Calculations on MgO4Zn3 (space group No. 156) (+2.25% uniaxial strain along [0001]) with WC yield a calculated band gap of 1.3 eV. As measured, Mg0.25Zn0.75O (alloy, wurtzite, P63mc) has a band gap of 3.8 eV (film, 300 K, optical absorption).
With r²SCAN+rVV10, we obtain for SSe (space group No. 1) (+3% biaxial strain in the (010) plane, other dimensions held) (remark: doubtful: it relaxed to a cell whose proportions differ from the given one's by over 8%) a calculated band gap of 1.3 eV.
With hybrid DFT (HSE06), we obtain for In2O3 (space group No. 60) (+1.5% biaxial strain in the (001) plane) a calculated band gap of 2.4 eV. Experiment gives unstrained In2O3 (Ia-3) a band gap of 2.8 eV (indirect).
With RPA@r²SCAN, we obtain for Ru2WZn (space group No. 225) a formation energy from the elements of -0.1 eV atom⁻¹.
With DFT (r2SCAN), we obtain for CaIn2Sn2 (space group No. 164) an electrical resistivity at 300 K of 58 uOhm cm.
Calculations on ZnTlAsSe (space group R3m) with optB86b-vdW yield a DOS within ~0.2 eV of E_F of 0.035 states/eV per atom.
Calculations on AuBrRb2 (space group No. 225) with PET-MAD-S 1.6 (machine-learned potential) yield a longitudinal sound velocity v_l (polycrystalline) of 3.061 km/s, a transverse sound velocity v_t of the polycrystalline aggregate of 1.890 km/s and a Θ_D (elastic) of 188.4 K.
With hybrid DFT (HSE06), we obtain for InNi2PdSb (space group No. 156) (at 7.5 GPa) (remark: without LO-TO splitting) a highest Γ-point phonon frequency of 297 cm^-1.
With PET-OMat-S (machine-learned potential), we obtain for Hf2Sn (space group No. 139) a V/N of 22 Å3/atom.
With DFT (r2SCAN), we obtain for Pb2SSe2Sn2Te (space group No. 8) (remark: without LO-TO splitting) a highest Γ-point phonon frequency of 176 cm^-1.
With DFT (r2SCAN), we obtain for Ga2Te3 (space group No. 109) (+1.5% biaxial strain in the (001) plane, other dimensions held) a static dielectric constant ε_0 of 9.
Calculations on MgSrZn2 (space group No. 166) with hybrid DFT (HSE06) yield a DOS within ~0.2 eV of E_F of 0.438 states/eV per atom, an average Fermi velocity of 6.419 10⁵ m/s, a G_Hill of 17.06 GPa, a Hill Young's modulus E_H of 43.62 GPa, an elastic stiffness constant C11 of 76.19 GPa and an elastic stiffness constant C12 of 24.65 GPa.
Calculations on InIr2Ti (space group No. 123) (on the lattice of ScIr2In) with hybrid DFT (HSE06) yield a calculated band gap of 0.0 eV.
With r²SCAN+rVV10, we obtain for AuBaGaSr (space group No. 160) a V/N of 37 Å3/atom.
Calculations on NbRu2Ta (space group No. 74) with DFT-PBEsol yield a DOS within ~0.4 eV of E_F of 0.901 states/eV per atom, a G_Hill of 57.80 GPa, a Hill Young's modulus E_H of 161.6 GPa, a highest phonon frequency at q = 0 for the cell used in the calculation of 235.5 cm^-1, a ΔE_mix vs. Cmmm TaRu and Cmmm NbRu of 0.402 meV/atom and a Poisson's ratio ν_H in the Hill approximation of 0.398.
With DFT (r2SCAN), we obtain for CoIrLaTi2 (space group No. 63) a mass per unit volume of 8.596 g/cm³, an average distance from each atom to its closest neighbor of 2.611 Å, a unit-cell parameter a of 6.021 Å, a b-axis lattice constant of 10.37 Å, a cell length c of 6.009 Å and an Ir–neighbour distance averaged over the 5 closest atoms of 2.572 Å.
Calculations on RuNiAl2 (space group Fm-3m) with PET-OMat-S (machine-learned potential) yield a longitudinal sound velocity v_l (polycrystalline) of 6.473 km/s, a transverse sound velocity v_t of the polycrystalline aggregate of 3.477 km/s and a Θ_D (elastic) of 494.5 K.
With PBEsol+SOC, we obtain for CuRh (space group No. 166) a DOS within ~0.2 eV of E_F of 1.327 states/eV per atom.
Calculations on L21 GdInPd2 (+2% biaxial strain in the (001) plane, other dimensions held) with DFT-PBEsol yield a DOS within ~0.2 eV of E_F of 0.581 states/eV per atom, an average Fermi velocity of 6.120 10⁵ m/s, an electron spin polarization in an energy window around E_F of -1.98 %, a largest single-site spin moment (m_max) of 7.000 μ_B, a strain energy per atom of 11.01 meV/atom and a half-trace of the in-plane stress tensor (compression negative) of 4.415 GPa.
With DFT (r2SCAN), we obtain for PtSiTi (space group No. 62) a compression modulus of 204 GPa.
With MACE-MPA-0 (machine-learned potential), we obtain for AuCuPt2 (space group No. 123) a compression modulus of 175 GPa.
Calculations on F6PdRa (space group No. 166) with PET-MAD-S 1.6 (machine-learned potential) yield a V/N of 15 Å3/atom.
With DFT (r2SCAN), we obtain for AgNNi3 (space group No. 221) (-3% biaxial strain in the (001) plane) (remark: without LO-TO splitting) a highest Γ-point phonon frequency of 640 cm^-1.
With BLYP, we obtain for HfNTi2 (space group No. 65) a V/N of 15 Å3/atom.
With DFT (LDA), we obtain for AuInSn2 (space group No. 123) (remark: doubtful) an average Fermi velocity of 11.34 10⁵ m/s.
Calculations on Ti6O (space group P-31m) (+2% biaxial strain in the (11-20) plane) with GFN1-xTB (tight binding) yield a strain energy per atom of 10.70 meV/atom and a half-trace of the in-plane stress tensor (compression negative) of 4.446 GPa.
With DFT-PBEsol, we obtain for CrB-type SiZr (-1.2% uniaxial strain along [010]) (remark: without LO-TO splitting) a highest Γ-point phonon frequency of 409 cm^-1.
With DFT-PBEsol, we obtain for CuGa3Sr2 (space group No. 187) a DOS within ~0.2 eV of E_F of 0.723 states/eV per atom, a G_Hill of 24.30 GPa, a Hill Young's modulus E_H of 61.94 GPa, an elastic stiffness constant C11 of 97.75 GPa, an elastic stiffness constant C12 of 34.32 GPa and an elastic stiffness constant C13 of 34.90 GPa.
With DFT (r2SCAN), we obtain for Cu2GeMgTe4 (space group No. 121) (+4.5% biaxial strain in the (001) plane, other dimensions held) (remark: without LO-TO splitting) a highest Γ-point phonon frequency of 225 cm^-1.
With DFT (r2SCAN), we obtain for LiS2Y (space group No. 122) a calculated smallest valence-to-conduction band gap at the same k-point of 3.538 eV.
Calculations on AlMg2O8Sc3 (space group No. 166) with DFT-PBEsol yield a conduction-band effective mass of 1.00 m_0.
Calculations on CaCdSe2 (space group R-3m) (on the lattice of CaMgSe2) with PBE0 yield a calculated smallest valence-to-conduction band gap at the same k-point of 3.685 eV.